Calculated properties

When rhombohedral germanium telluride (-0.75% isotropic strain within the (0001) plane) is calculated with DFT-PBEsol, the cell volume per atom is 26.0 Å³/atom. Experimentally, unstrained GeTe (Fm-3m) has a volume of 26.81 Å³/atom (diffraction).
We ran PET-MAD-S 1.6 (machine-learned potential) on trigonal La₂O₃ (lanthanum oxide) [P-3m1, no. 164] (-1.2% isotropic strain within the (10-10) plane) and found that its cell volume per atom is 16.1 Å³/atom. Experiment gives unstrained La2O3 (Ia-3) a volume of 18.62 Å³/atom (diffraction).
We ran DFT (r2SCAN) on rhombohedral HgNO₃ (mercurous nitrate) [R3m, no. 160] and found that its cell volume per atom is 13.8 Å³/atom. Experimentally, HgNO3 (P21) has a volume of 15.12 Å³/atom (diffraction).
We ran DFT-PBEsol on hexagonal tantalum vanadium nitride TaVN₂ [P-6m2, no. 187] (+1% isotropic strain within the (0001) plane) and found that its cell volume per atom is 9.8 Å³/atom.
When tetragonal lead hafnium titanium oxide Pb₂HfTiO₆ [I4mm, no. 107] (at 7.5 GPa) is calculated with r²SCAN+SOC, the cell volume per atom is 12.7 Å³/atom.
We ran DFT-PBE on monoclinic ZrMo₂O₈ (zirconium molybdate) [C2/c, no. 15] and found that its cell volume per atom is 13.5 Å³/atom. In the lab, ZrMo2O8 (C2/c) shows a volume of 13.00 Å³/atom (diffraction).
We ran DFT-PBEsol on Ruddlesden-Popper Sr2ZrO4 [I4/mmm] and found that its cell volume per atom is 15.2 Å³/atom.
When trigonal aluminum lutetium oxide AlLuO₃ [P3m1, no. 156] is calculated with DFT-PBEsol, the cell volume per atom is 11.4 Å³/atom.
We ran DFT-PBEsol on cubic SbF₃ (antimony trifluoride) [Fm-3m, no. 225] and found that its cell volume per atom is 11.0 Å³/atom. Experimentally, SbF3 (Ama2) has a volume of 16.76 Å³/atom (diffraction).
When rhombohedral AsGaInP [R3m, no. 160] (+1% isotropic strain within the (0001) plane) is calculated with PET-OMat-S (machine-learned potential), the cell volume per atom is 25.5 Å³/atom.
When NaSn3 [Pm-3m] is calculated with DFT-PBEsol, the cell volume per atom is 25.6 Å³/atom.
When Hf3NbO8 [P-4m2] is calculated with PET-MAD-S 1.6 (machine-learned potential), the cell volume per atom is 10.9 Å³/atom.
We ran PET-OMat-S (machine-learned potential) on cubic barium strontium zirconium oxide BaSrZr₂O₆ [Fm-3m, no. 225] and found that its cell volume per atom is 14.9 Å³/atom.
When tetragonal Al₂NP [P-4m2, no. 115] is calculated with DFT (LDA), the cell volume per atom is 14.5 Å³/atom.
When trigonal Nb-Ta compound NbTa₂ [P-3m1, no. 164] is calculated with DFT-PBEsol, the cell volume per atom is 17.6 Å³/atom.
When rhombohedral CuInSe₂ (copper indium diselenide) [R3m, no. 160] (+1% axial strain in the [11-20] direction) is calculated with DFT-PBEsol, the cell volume per atom is 24.0 Å³/atom. Experiment gives unstrained CuInSe2 (I-42d) a volume of 24.29 Å³/atom (diffraction).
We ran DFT (LDA) on tetragonal In-Ga-Bi compound InGaBi₂ [P4/mmm, no. 123] (+3% isotropic strain within the (001) plane) and found that its cell volume per atom is 27.0 Å³/atom.
We ran DFT-PBEsol on tetragonal nickel copper oxide NiCu₂O₄ [I4₁/a, no. 88] and found that its cell volume per atom is 9.5 Å³/atom.
We ran DFT-PBEsol on MoNiSi [F-43m] and found that its cell volume per atom is 14.2 Å³/atom.
We ran PET-OMat-S (machine-learned potential) on C11b molybdenum digermanide (-1% isotropic strain within the (001) plane) and found that its cell volume per atom is 15.1 Å³/atom. Measurements on unstrained MoGe2 (Pnma) find a volume of 15.65 Å³/atom (diffraction).
We ran GFN1-xTB (tight binding) on CuPt-ordered AsGa₂P [R3m, no. 160] (at 1 GPa) and found that its cell volume per atom is 22.8 Å³/atom.
We ran DFT-PBEsol on L12 Fe₃Ge and found that its cell volume per atom is 11.6 Å³/atom. Experiment gives Fe3Ge (P63/mmc) a volume of 12.21 Å³/atom (diffraction).
We ran PET-OMAD-S (machine-learned potential) on 2H-silicon carbide and found that its cell volume per atom is 10.4 Å³/atom. Experiment gives it a volume of 10.34 Å³/atom (diffraction).
We ran DFT (r2SCAN) on PX-phase lead titanate and found that its cell volume per atom is 14.7 Å³/atom. When it is measured, the volume is 14.65 Å³/atom (293 K, diffraction).